First-principles data

crystal & symmetry & case & lab value & theory & remark & result \\
\hline
Ge$_2$Si$_3$ & No. 2 & neutral Si monovacancy (site 3 of 3), 30-atom host supercell, Ge-rich regime & - & AM05 & doubtful: it includes the strain energy of another functional's geometry & formation enthalpy 2.93 eV \\
SnS2 & - & sheet & - & revTPSS & - & ionisation energy 6.89 eV \\
KSbO3 & R-3 & (10-11) surface, 13.6 Å film & - & r2SCAN+D3(BJ) & - & electron affinity (EA) 1.81 eV \\
Ti$_3$Co$_3$Ge$_2$Si & No. 143 & Al at the Ge position (next to 3 Co and 6 Ti), substitution level 1/6 & - & GGA-PBEsol & - & average DOS within approximately ±0.4 eV of the Fermi level 0.720 states/eV per atom \\
InGaAlP$_3$ & No. 156 & Mg at the In position, biaxially strained by +1% in the ordered crystal's own (0001) plane, 1 out of 4 & - & GGA-PBEsol & - & a-axis lattice constant 3.995 Å; c-axis length 9.672 Å; average of the 4 shortest interatomic distances from the doping site 2.490 Å; volume change per atom 0.242 % \\
Zn2SSe & I-42m & - & - & LDA & - & theoretical maximum gap around the Fermi energy 1.571 eV; theoretical ε(lowest unoccupied) − ε(highest occupied) 1.571 eV \\
RuTeSe & No. 31 & (010) facet, 12.3 Å thick film & - & GGA-PBEsol & - & mean NN distance 2.467 Å; separation of the film's two opposite outermost atomic planes 10.91 Å; shortest nearest-neighbor distance 2.331 Å \\
ScTiCN & No. 160 & (11$\bar{2}$0) facet, 6.2 Å thick film & - & GGA-PBE & - & electron affinity (EA) 3.40 eV \\
Ga4TeSeS2 & - & sheet & - & GGA-PBE & - & electron effective mass 0.19 m₀ \\
PdAg$_3$ & No. 187 & (11$\bar{2}$0) facet, 4.2 Å thick film & - & GGA-PBEsol & - & work function φ 4.48 eV \\
hafnium titanium gallium arsenide (HfTiGa2As2) & C2, no. 5 & - & - & GGA-PBE & - & average DOS within approximately ±0.2 eV of the Fermi level 0.312 states/eV per atom \\
SnGe & No. 216 & P at the Ge position, P doping level: 6.25% & - & GGA-PBE & - & average DOS within approximately ±0.4 eV of the Fermi level 0.132 states/eV per atom \\
HfTaC$_2$ & No. 123 & (110) facet, 6.8 Å thick film & - & GGA-PBE & doubtful: it includes the strain energy of another functional's geometry & γ$_{surf}$ 1.58 J m-2 \\
AlVRe$_2$ & No. 216 & - & - & GGA-PBEsol & - & V/N 14.0 Å³ per atom \\
HfTiO$_4$ (hafnium titanate) & No. 12 & (100) facet, 15.1 Å thick film & - & GGA-PBEsol & - & γ$_{surf}$ 1.05 J m-2 \\
CsCl-type SiRu & No. 221 & neutral Si-on-Ru antisite defect, 32-atom host supercell, Si-rich regime & - & GGA-PBEsol & - & formation enthalpy 2.63 eV \\
ZnCd$_3$O$_4$ & No. 215 & - & - & GGA-PBE & - & heat of formation -1.08 eV atom⁻¹ \\
hexagonal GST-124 & No. 166 & neutral Te-on-Ge antisite defect, 28-atom host supercell, chemical potentials taken from the elemental phases & - & SevenNet-l3i5 (machine-learned potential) & - & formation enthalpy 0.20 eV \\
α-quartz germanium(IV) oxide & - & (0001) facet, 11.4 Å thick film & - & SCAN & - & ionisation energy 8.72 eV \\
AgBiCrMoO$_8$ & No. 82 & - & - & MACE-MPA-0 (machine-learned potential) & - & highest Gamma-point phonon wavenumber of the calculated cell 834.2 cm⁻¹; energy of mixing ΔE$_{mix}$ (reference states: AgBiCr$_2$O$_8$ and AgBiMo$_2$O$_8$, both in space group I$\bar{4}$) -5.731 meV per atom \\
MgCd5S3Te3 & Pm & - & - & MACE-MPA-0 (machine-learned potential) & - & heat of formation -0.65 eV atom⁻¹ \\
Ba$_2$S$_3$ & No. 109 & (110) facet, 8.3 Å thick film & - & rSCAN & doubtful: it includes the strain energy of another functional's geometry & γ$_{surf}$ 0.44 J m-2 \\
MgZn$_5$O$_6$ & No. 164 & - & - & GGA-PBE & - & bulk modulus K 163 GPa \\
TiSi$_2$ (titanium disilicide) & - & (001) thin film, thickness ≈ 9 Å & - & MS2 & - & work function φ 3.62 eV \\
ThGe$_2$ (thorium digermanide) & No. 141 & (110) facet, 5.7 Å thick film & - & r²SCAN & - & work function φ 3.73 eV \\
MnSiSb2 & P3m1 & (11-20) surface, 6.0 Å film & - & LDA & - & work function φ 4.95 eV \\
SnGeO4 & Cmmm & neutral F interstitial, 24-atom cell, from the pure elements & - & GGA-PBEsol & doubtful: it includes the strain energy of another functional's geometry & formation enthalpy 1.22 eV \\
β-gold monoselenide & - & - & volume 23.02 Å³/atom (diffraction) & GGA-PBEsol & - & V/N 22.2 Å³ per atom \\
PbSnSeTe & No. 160 & (11$\bar{2}$0) facet, 6.6 Å thick film & - & GGA-PBEsol & - & mean NN distance 2.791 Å; separation of the film's two opposite outermost atomic planes 4.472 Å; shortest nearest-neighbor distance 2.554 Å \\
PbGe$_3$O$_8$ & No. 71 & neutral Ge monovacancy (site 1 of 2), 24-atom host supercell, chemical potentials taken from the elemental phases & - & GGA-PBEsol & - & formation enthalpy 10.96 eV \\
MgCd$_2$O$_3$ & No. 164 & - & - & PET-OMat-S (machine-learned potential) & - & V/N 12.3 Å³ per atom \\
pyrite-type rhodium diselenide & No. 205 & (001) facet, 6.1 Å thick film & - & GGA-PBE & - & average DOS within approximately ±0.2 eV of the Fermi level 1.022 states/eV per atom \\